{"formula": "CaGeH2O4", "sg": "I-42d, #122", "case": "under an applied pressure of 9 GPa", "xc": "DFT (LDA)", "atomic volume [A^3/atom]": 9.2}
{"formula": "Mg5O6Zn", "sg": "Cm, #8", "xc": "r2SCAN+D3(BJ)-ATM", "remark": "doubtful: it includes the strain energy of another functional's geometry", "formation energy per atom [eV/atom]": -2.72}
{"formula": "Hf2O8SnZr", "sg": "Pmm2, #25", "xc": "MACE-MPA-0 (machine-learned potential)", "atomic volume [A^3/atom]": 11.5}
{"formula": "Ba3H7Re", "sg": "P6_3/mmc, #194", "xc": "PBE0@PBE", "calculated direct gap E_g,dir [eV]": 2.218}
{"formula": "CGa2S", "sg": "R3m, #160", "xc": "DFT-PBE", "m_e* [m0]": 0.33}
{"formula": "eta-AuSn4", "sg": "Ccce, #68", "case": "(001)-plane biaxial strain: -0.5%", "xc": "DFT (r2SCAN)", "atomic volume [A^3/atom]": 25.4, "measured": "unstrained AuSn4 (Aea2): volume = 24.84 Å³/atom (diffraction)"}
{"formula": "LiAuTe", "sg": "Fddd", "xc": "HSE06@PBE", "calculated direct gap E_g,dir [eV]": 2.358}
{"formula": "AlNi6Pd", "sg": "P4/mmm, #123", "case": "(001)-plane biaxial strain: -0.8%", "xc": "DFT-PBEsol", "atomic volume [A^3/atom]": 11.1}
{"formula": "ordered In0.2Sc0.8N", "sg": "R3m, #160", "xc": "SevenNet-0 (machine-learned potential)", "formation energy per atom [eV/atom]": -1.34}
{"formula": "AsMnPTi", "sg": "P3m1, #156", "xc": "MACE-MPA-0 (machine-learned potential)", "lowest zone-centre optic mode frequency (negative when imaginary) [cm^-1]": 177.2}
{"formula": "ordered Ga0.75Al0.25N", "sg": "Pm, #6", "case": "(001)-plane biaxial strain: -1%", "xc": "HSE06@PBE", "calculated bandgap energy [eV]": 3.83, "measured": "Ga0.75Al0.25N (alloy, amorphous): optical gap = 4.1 eV (film, from transmission cutoff near 300 nm, UV-visible transmission)"}
{"formula": "As2GaK2Na", "sg": "Ibam, #72", "case": "(001)-plane biaxial strain: -2%", "xc": "SCAN", "remark": "doubtful", "hole eff. mass (directional harmonic avg.) [m0]": 0.478}
{"formula": "InGaS2", "case": "sheet, on the lattice of InGaSe2", "xc": "DFT (r2SCAN)", "remark": "doubtful", "ionisation energy [eV]": 6.26}
{"formula": "zinc-blende GaAs", "sg": "F-43m", "case": "-4.5% uniaxial strain along [111]", "xc": "DFT-PBE", "unit-cell parameter a [Å]": 5.699, "ρ_calc [g/cc]": 5.201, "average nearest-neighbor distance [Å]": 2.431, "minimum first-shell distance around As [Å]": 2.431, "distance from As to its farthest first-shell neighbor [Å]": 2.481, "⟨ε_⊥⟩ [%]": 0.943, "measured": "unstrained GaAs (F-43m): density = 5.32 g/cm³ (semi-insulating); unstrained GaAs (zincblende, F-43m): a = 5.653 Å (table headed low temperature)"}
{"formula": "CHfMoN", "sg": "P3m1, #156", "case": "(0001)-plane biaxial strain: -2.4%", "xc": "DFT (r2SCAN)", "calculated bandgap energy [eV]": 0.00}
{"formula": "BaCa2S3", "sg": "P-3m1, #164", "xc": "PET-OMat-S (machine-learned potential)", "atomic volume [A^3/atom]": 26.6}
{"formula": "ordered GaTe0.5S0.5", "sg": "Ima2, #46", "case": "(001)-plane biaxial strain: +1.5%", "xc": "DFT-PBE", "strain energy per atom [meV per atom]": 1.545, "average in-plane stress (tensile positive) [GPa]": 0.635}
{"formula": "Ba2Fe2OS2F2", "sg": "I4/mmm", "xc": "DFT-PBE", "total magnetic moment per atom [μB per atom]": 0.87}
{"formula": "CoPW", "sg": "Pnma, #62", "case": "+2.4% shear deformation between [010] and [001]", "xc": "PET-MAD-S 1.6 (machine-learned potential)", "strain energy per atom [meV per atom]": 2.031, "τ [GPa]": 2.283}
{"formula": "La4CuGaO8", "sg": "C2/m", "xc": "SevenNet-0+D3(BJ) (machine-learned potential)", "atomic volume [A^3/atom]": 13.9}
{"formula": "Ag5I2PS4", "sg": "Amm2, #38", "case": "(001)-plane biaxial strain: +1%", "xc": "PET-OMat-S (machine-learned potential)", "remark": "without LO-TO splitting", "ω_max(Γ) [cm^-1]": 480}
{"formula": "HfSSe", "sg": "C2/m, #12", "case": "+3.6% shear deformation between [010] and [100]", "xc": "rev-vdW-DF2", "m_e* [m0]": 0.43}
{"formula": "wurtzite InP", "sg": "P6_3mc, #186", "xc": "DFT-PBEsol", "lowest zone-centre optic mode frequency (negative when imaginary) [cm^-1]": 50.14}
{"formula": "C2HfNb", "sg": "R-3m, #166", "xc": "DFT-PBE", "unit-cell parameter a [Å]": 3.222, "length of lattice vector c [Å]": 15.84, "ρ_calc [g/cc]": 10.33, "average nearest-neighbor distance [Å]": 2.268}